Computed values

| formula | space group | theory | remark | formation energy [eV/atom] | experiment |
|---|---|---|---|---|---|
| Ta2V3Mn | R-3m | BEEF-vdW | - | -0.24 | - |
| AgGa2Ge | P4/mmm | hybrid DFT (HSE06) | doubtful: it includes the strain energy of another functional's geometry | 0.19 | - |
| tetragonal NiAu₂Zn | P4mm | r2SCAN+rVV10 | - | -0.10 | - |
| trigonal HfSnS₂Te₂ | P3m1 | rVV10 | - | -0.70 | - |
| tetragonal AgGaSn₂ | P4/mmm | DFT (PBEsol) | - | 0.02 | - |
| orthorhombic Sc₃Sb₂Se | Immm | hybrid DFT (HSE06) | - | -1.35 | - |
| K3Tl2InI6 | Cm | DFT (LDA) | doubtful: it includes the strain energy of another functional's geometry | -1.19 | - |
| lithium niobate-type magnesium titanate | - | rSCAN | - | -3.27 | MgTiO3 (R-3): formation enthalpy = -1570 kJ/mol (298 K, Kubaschewski's thermochemical tables) |